Calculated properties

- Ge5Si2C (#35): GGA-PBEsol density of states N(E) averaged over approximately EF ± 0.2 eV 0.082 states/eV per atom
- α-zirconium, under +3% shear between [11-20] and [0001]: optB88-vdW theoretical band gap 0.00 eV; vs measured: unstrained Zr (P63/mmc): band gap = 0 eV (a metal, no gap)
- TiRu2Al3 (#6): PET-MAD-S 1.6 (machine-learned potential) ΔEf -0.51 eV/atom
- carbon (C) (#227), [111] axis strained uniaxially by -2.4%: PBEsol+D3(BJ) theoretical Eg^dir 5.360 eV; vs measured: unstrained C (diamond, Fd-3m): smallest direct gap = 7.3 eV
- In2AlGaP2Sb2 (#6): HSE06 V/N 27.1 Å³ per atom
- CuZrSn (P63mc): GGA-PBEsol resistivity ρ at 300 K 48.7 μΩ cm
- Rh4Ni (I4/m): HSE06 V/N 12.9 Å³ per atom
- KBa2SbO (#123): GGA-PBEsol V/N 29.8 Å³ per atom
- VMoN (#157): LDA density of states N(E) averaged over approximately EF ± 0.2 eV 0.798 states/eV per atom
- Rb2LiSb (#216): r²SCAN+D3(BJ) ΔEf -0.48 eV/atom
- Ag2In (#160): r²SCAN out-of-plane (c-axis) ρλ product 10.26 10⁻¹⁶ Ω m²
- ZrWSi (P-62m): r²SCAN+D3(BJ)-ATM+SOC V/N 16.6 Å³ per atom
- MgAg2SnS4 (#111): PET-OMat-S (machine-learned potential) isotropic shear modulus μ (Hill approximation) 16.23 GPa, Hill-averaged Young's modulus 44.05 GPa, elastic stiffness coefficient c11 63.08 GPa, elastic stiffness coefficient c12 46.04 GPa, elastic stiffness coefficient c13 44.31 GPa, elastic stiffness coefficient c33 66.55 GPa
- cadmium gallium selenide (CdGa2Se4) (#111): HSE06 wavenumber of the lowest-lying optical phonon at the Brillouin zone centre (negative if imaginary) 61.17 cm-1
- Cs3KH4O4 (#1): r²SCAN V/N 17.6 Å³ per atom
- BNbO4 (#141): GGA-PBEsol ΔEf -2.72 eV/atom